First-principles data

When a 10-µm-thick diamond-cubic carbon drift layer doped at 2×10¹⁵ cm⁻³ is calculated with VASP (PBE), the breakdown voltage (BV) is 2080 V, the electron drift velocity at breakdown is 1.68 10⁷ cm/s and the hole impact ionization threshold energy is 6.28 eV.
When the (001) surface of La2RhGa (space group Amm2) is calculated with RPBE (remark: relaxed again to a c axis 11% longer than its try's), the RPBE ΔE_ads(*N) is -1.24 eV.
We ran r2SCAN+rVV10 on CsCl-type RhIn (space group Pm-3m) and found that its formation energy from the elements is -0.53 eV atom⁻¹.
We ran r²SCAN on the (112) surface of AcNiGe2 (space group I4_1/amd) (NSP calculation) and found that its WF is 3.58 eV.
When Nb5Ga3 (space group I4/mcm) is calculated with GGA-PBEsol, the formation energy from the elements is -0.37 eV atom⁻¹. In the lab, it shows a formation enthalpy of -212 kJ/mol (powder, high-temperature direct synthesis calorimetry).
We ran r²SCAN on LaTiRh (space group P4/nmm) and found that its mass per unit volume is 7.24 g cm⁻³, its E_hull (compound itself excluded from the hull) is 57 meV atom⁻¹, its atomization energy per atom is 5.27 eV atom⁻¹ and its DOS(EF) is 1.10 per eV per atom.
We ran GGA-PBE on the (100) surface of La3Ge (space group Pm-3m) and found that its E_surf is 0.74 J/m^2.
When YCoGa2 (space group Cmcm) is calculated with r²SCAN, the formation energy from the elements is -0.51 eV atom⁻¹.